Computed values

Within PBE, tetragonal KTlI2 (P4/mmm, no. 123) is found to have an arithmetic mean of the Voigt and Reuss shear moduli of 6.01 GPa, a Hill Young's modulus EH of 15.81 GPa, a C11 of 31.30 GPa, a C12 of 6.05 GPa and a C13 of 5.87 GPa.
vacancy-ordered double perovskite Cs2PtI6 was studied in PBE, where its arithmetic mean of the Voigt and Reuss shear moduli equals 6.45 GPa, its Hill Young's modulus EH equals 16.73 GPa, its C11 equals 19.43 GPa, its C12 equals 10.89 GPa and its C44 equals 8.50 GPa.
tetragonal Fe5Co2PtNi2 (P4/mmm, no. 123) was studied in EAM (force field) (remark: doubtful: it relaxed to a cell whose proportions differ from the given one's by over 8%), where its arithmetic mean of the Voigt and Reuss shear moduli equals 62.88 GPa, its Hill Young's modulus EH equals 168.3 GPa, its C11 equals 212.6 GPa, its C12 equals 166.3 GPa, its C13 equals 154.9 GPa and its C33 equals 191.7 GPa.
Within EAM (force field), tetragonal FeCo2Pt2 (I4/mmm, no. 139) (remark: doubtful: it relaxed to a cell whose proportions differ from the given one's by over 8%) is found to have an arithmetic mean of the Voigt and Reuss shear moduli of 62.30 GPa, a Hill Young's modulus EH of 171.4 GPa, a C11 of 293.5 GPa, a C12 of 217.9 GPa, a C13 of 212.0 GPa and a C33 of 233.9 GPa.
Within PET-OMat-S (machine-learned potential), TaFe6Si6 (P6/mmm) (remark: not the ground state) is found to have an arithmetic mean of the Voigt and Reuss shear moduli of 89.02 GPa, a Hill Young's modulus EH of 229.9 GPa, a C11 of 279.0 GPa, a C12 of 169.1 GPa, a C13 of 102.4 GPa and a C33 of 345.6 GPa.
In3NPAs (Imm2) was studied in PET-MAD-S 1.6 (machine-learned potential), where its arithmetic mean of the Voigt and Reuss shear moduli equals 33.57 GPa, its Hill Young's modulus EH equals 88.18 GPa, its Hill-averaged Poisson ratio equals 0.313, its estimated Vickers hardness (empirical correlation) equals 5.069 GPa, its longitudinal sound velocity vl (polycrystalline) equals 4.664 km/s and its S-wave velocity of the polycrystalline material equals 2.432 km/s.
Within PBEsol, cubic Ga4PSb3 (P-43m, no. 215) is found to have an arithmetic mean of the Voigt and Reuss shear moduli of 34.15 GPa, a Hill Young's modulus EH of 85.48 GPa, a C11 of 90.05 GPa, a C12 of 41.03 GPa and a C44 of 42.64 GPa.
LaAuSb2 (P4/nmm) was studied in PET-OMat-S (machine-learned potential), where its arithmetic mean of the Voigt and Reuss shear moduli equals 28.66 GPa, its Hill Young's modulus EH equals 74.34 GPa, its C11 equals 97.61 GPa, its C12 equals 38.80 GPa, its C13 equals 49.96 GPa and its C33 equals 77.36 GPa.
monoclinic Ti7IrSi8 (Pm, no. 6) was studied in MACE-MPA-0 (machine-learned potential), where its arithmetic mean of the Voigt and Reuss shear moduli equals 73.31 GPa, its Hill Young's modulus EH equals 188.3 GPa, its Hill-averaged Poisson ratio equals 0.284, its longitudinal sound velocity vl (polycrystalline) equals 6.724 km/s, its S-wave velocity of the polycrystalline material equals 3.691 km/s and its elastic-constant Debye temperature TD equals 502.3 K.
Within PET-OMat-S (machine-learned potential), orthorhombic VHf2NbO8 (Cmm2, no. 35) is found to have an arithmetic mean of the Voigt and Reuss shear moduli of 83.04 GPa, a Hill Young's modulus EH of 219.0 GPa, a Hill-averaged Poisson ratio of 0.319, a longitudinal sound velocity vl (polycrystalline) of 6.612 km/s, a S-wave velocity of the polycrystalline material of 3.412 km/s and an elastic-constant Debye temperature TD of 494.1 K.
Within MACE-MPA-0 (machine-learned potential), orthorhombic W2IrNi (Pmm2, no. 25) is found to have an arithmetic mean of the Voigt and Reuss shear moduli of 117.8 GPa, a Hill Young's modulus EH of 313.6 GPa, a Hill-averaged Poisson ratio of 0.331, a longitudinal sound velocity vl (polycrystalline) of 5.090 km/s, a S-wave velocity of the polycrystalline material of 2.558 km/s and an elastic-constant Debye temperature TD of 352.2 K.
cubic Al3Mn (Pm-3m, no. 221) was studied in SevenNet-0 (machine-learned potential), where its arithmetic mean of the Voigt and Reuss shear moduli equals 17.61 GPa, its Hill Young's modulus EH equals 49.42 GPa, its C11 equals 93.72 GPa, its C12 equals 81.45 GPa, its C44 equals 34.43 GPa and its Hill-averaged Poisson ratio equals 0.404.
Within PET-OMAD-S (machine-learned potential), monoclinic ScYN2 (C2/m, no. 12) is found to have an arithmetic mean of the Voigt and Reuss shear moduli of 134.0 GPa and a Hill Young's modulus EH of 319.6 GPa.
hexagonal Fe2CoNi (P-6m2, no. 187) was studied in SevenNet-0 (machine-learned potential), where its arithmetic mean of the Voigt and Reuss shear moduli equals 60.21 GPa, its Hill Young's modulus EH equals 163.7 GPa, its C11 equals 262.6 GPa, its C12 equals 167.6 GPa, its C13 equals 124.2 GPa and its C33 equals 397.7 GPa.
orthorhombic SiO2 (Ima2, no. 46) was studied in PBEsol, where its arithmetic mean of the Voigt and Reuss shear moduli equals 18.39 GPa, its Hill Young's modulus EH equals 44.74 GPa, its Hill-averaged Poisson ratio equals 0.216, its longitudinal sound velocity vl (polycrystalline) equals 5.273 km/s and its S-wave velocity of the polycrystalline material equals 3.173 km/s. Measurements on SiO2 (amorphous) find a longitudinal speed of sound of 5.95 km/s (isotropic glass). Measurements on SiO2 (amorphous, fused quartz) find a transverse speed of sound of 3.767 km/s (ultrasonic). Measurements on SiO2 (amorphous, glass) find a shear modulus of 31 GPa. Measurements on SiO2 (amorphous, vitreous) find a Young's modulus of 73 GPa (298 K) and a Poisson's ratio of 0.17 (298 K).
monoclinic Ti2NbMoS8 (C2/m, no. 12) was studied in MACE-MPA-0 (machine-learned potential), where its arithmetic mean of the Voigt and Reuss shear moduli equals 24.60 GPa and its Hill Young's modulus EH equals 63.98 GPa.
Within PET-OMat-S (machine-learned potential), trigonal InAl2P3 (P3m1, no. 156) is found to have an arithmetic mean of the Voigt and Reuss shear moduli of 40.21 GPa, a Hill Young's modulus EH of 102.1 GPa, a C11 of 132.7 GPa, a C12 of 46.53 GPa, a C13 of 38.91 GPa and a C33 of 148.7 GPa.
rhombohedral TaW6Mo (R-3m, no. 166) was studied in PET-OMat-S (machine-learned potential), where its arithmetic mean of the Voigt and Reuss shear moduli equals 123.7 GPa, its Hill Young's modulus EH equals 323.0 GPa, its C11 equals 436.2 GPa, its C12 equals 191.7 GPa, its C13 equals 202.1 GPa and its C33 equals 428.3 GPa.
Au2Ta2P3Cl3 (Amm2) was studied in MACE-MPA-0 (machine-learned potential), where its arithmetic mean of the Voigt and Reuss shear moduli equals 22.04 GPa and its Hill Young's modulus EH equals 58.68 GPa.
Within PET-OMat-S+D3(BJ) (machine-learned potential), orthorhombic GaScAlN3 (Imm2, no. 44) is found to have an arithmetic mean of the Voigt and Reuss shear moduli of 137.7 GPa, a Hill Young's modulus EH of 345.2 GPa, a Hill-averaged Poisson ratio of 0.253, a longitudinal sound velocity vl (polycrystalline) of 8.937 km/s, a S-wave velocity of the polycrystalline material of 5.137 km/s and an elastic-constant Debye temperature TD of 795.4 K.
Within r²SCAN, tetragonal BaCaZr2O6 (P4/mmm, no. 123) (keeping the BaSrZr2O6 lattice) is found to have an arithmetic mean of the Voigt and Reuss shear moduli of 84.21 GPa, a Hill Young's modulus EH of 214.1 GPa, a C11 of 314.2 GPa, a C12 of 81.47 GPa and a C13 of 74.41 GPa.
Within PBE, wurtzite InP is found to have an arithmetic mean of the Voigt and Reuss shear moduli of 30.94 GPa, a Hill Young's modulus EH of 79.07 GPa, a C11 of 104.3 GPa, a C12 of 42.15 GPa and a C13 of 30.48 GPa. In the lab, InP (F-43m) shows a shear modulus of 33 GPa and a Young's modulus of 95 GPa (polycrystal).
cubic MnZnCo4S8 (F-43m, no. 216) was studied in PET-OMat-S (machine-learned potential), where its arithmetic mean of the Voigt and Reuss shear moduli equals 40.80 GPa, its Hill Young's modulus EH equals 106.2 GPa, its C11 equals 122.4 GPa, its C12 equals 72.16 GPa and its C44 equals 56.48 GPa.
trigonal YAlGaN3 (P3m1, no. 156) was studied in PET-OMAD-S (machine-learned potential), where its arithmetic mean of the Voigt and Reuss shear moduli equals 71.99 GPa, its Hill Young's modulus EH equals 192.9 GPa, its C11 equals 355.8 GPa, its C12 equals 152.9 GPa, its C13 equals 90.19 GPa and its C33 equals 424.5 GPa.
trigonal TiSSe (P3m1, no. 156) (keeping the HfSSe lattice) was studied in rev-vdW-DF2, where its arithmetic mean of the Voigt and Reuss shear moduli equals 16.43 GPa, its Hill Young's modulus EH equals 36.40 GPa, its C11 equals 78.43 GPa, its C12 equals 10.30 GPa and its C13 equals -0.54 GPa.
trigonal Al4TeSeS2 (P3m1, no. 156) (keeping the Ga4TeSeS2 lattice) was studied in PBE+D3(BJ), where its arithmetic mean of the Voigt and Reuss shear moduli equals 20.85 GPa, its Hill Young's modulus EH equals 51.77 GPa, its C11 equals 88.30 GPa, its C12 equals 22.91 GPa and its C13 equals 13.84 GPa.
3C-SiC was studied in SevenNet-l3i5+D3(BJ) (machine-learned potential), where its arithmetic mean of the Voigt and Reuss shear moduli equals 125.0 GPa, its Hill Young's modulus EH equals 312.5 GPa, its ΔE relative to the WZ phase equals -3.27 meV per atom, its Hill-averaged Poisson ratio equals 0.250, its estimated Vickers hardness (empirical correlation) equals 18.88 GPa and its longitudinal sound velocity vl (polycrystalline) equals 10.75 km/s. Experimentally, it has a shear modulus of 192 GPa (zinc blende (3C, beta), quoted earlier experiment), a Young's modulus of 440 GPa (3C), a Poisson's ratio of 0.19 (β), a microindentation hardness of 2500 kgf/mm² (β, cubic) and a longitudinal speed of sound of 11.2 km/s (cubic).
Within MACE-MPA-0 (machine-learned potential), CaMg4Sc (P-6m2) is found to have an arithmetic mean of the Voigt and Reuss shear moduli of 19.74 GPa, a Hill Young's modulus EH of 50.06 GPa, a C11 of 68.06 GPa, a C12 of 21.66 GPa, a C13 of 20.20 GPa and a C33 of 63.40 GPa.
Within SevenNet-l3i5 (machine-learned potential), rhombohedral FeNi3Si4 (R3, no. 146) is found to have an arithmetic mean of the Voigt and Reuss shear moduli of 40.42 GPa, a Hill Young's modulus EH of 114.0 GPa, a C11 of 249.6 GPa, a C12 of 181.5 GPa, a C13 of 191.4 GPa and a C33 of 271.2 GPa.
Within r²SCAN, zinc-blende ZnO is found to have an arithmetic mean of the Voigt and Reuss shear moduli of 41.88 GPa, a Hill Young's modulus EH of 115.2 GPa, a C11 of 179.8 GPa, a C12 of 140.0 GPa and a C44 of 68.57 GPa. As measured, ZnO (P63mc) has a Young's modulus of 120 GPa (303 K). As measured, ZnO (wurtzite, P63mc) has a shear modulus of 46 GPa (Voigt average from measured single-crystal stiffnesses).
Within MACE-MPA-0 (machine-learned potential), rhombohedral CdZn4O5 (R3m, no. 160) is found to have an arithmetic mean of the Voigt and Reuss shear moduli of 33.69 GPa, a Hill Young's modulus EH of 92.11 GPa, a C11 of 171.2 GPa, a C12 of 86.03 GPa, a C13 of 80.58 GPa and a C33 of 204.8 GPa.
Within PET-OMat-S (machine-learned potential), orthorhombic TiTaMo4 (Amm2, no. 38) is found to have an arithmetic mean of the Voigt and Reuss shear moduli of 62.26 GPa and a Hill Young's modulus EH of 170.1 GPa.